Crystal, Symmetry, System, Functional, Remark, Result, observed
CrTiBr6, #163, -, r²SCAN+U+rVV10, -, magnetization M 0.00 Bohr magnetons per atom, -
hexagonal FeInO3, -, -, r²SCAN+U, -, maximum magnetic moment on an individual atom 3.84 μ_B; magnetisation μ0M 0.00 T; magnetic energy difference ΔE = E_other − EFM (lowest-energy other order) -190 meV per magnetic atom, -
BeGeAs2, #122, -, HSE06, -, theoretical Eg 1.30 eV, -
RbBeAs, #194, -, the relaxation of a second structure type (r²SCAN+rVV10), -, DFT bandgap difference (half-Heusler minus original structure) -0.36 eV; volume change on transformation to the half-Heusler structure -1.5 %, -
Pb3CdSe4, Pm-3m, (211) surface, r²SCAN+rVV10, perhaps lowered by a distortion, surface energy per unit area 0.39 J m-2, -
HfCo2B2, #139, "(1 1 2) face, no spin", r²SCAN, -, surface energy per unit area 2.90 J m-2, -
beta-As2Te3, R-3m, -, r²SCAN+rVV10, -, cell volume per atom 28.5 Å3/atom, "As2Te3 (C2/m): volume = 28.35 Å³/atom (300 K, diffraction)"
RaMg2Sb2, P-3m1, -, r²SCAN+rVV10, -, cell volume per atom 33.4 Å3/atom, -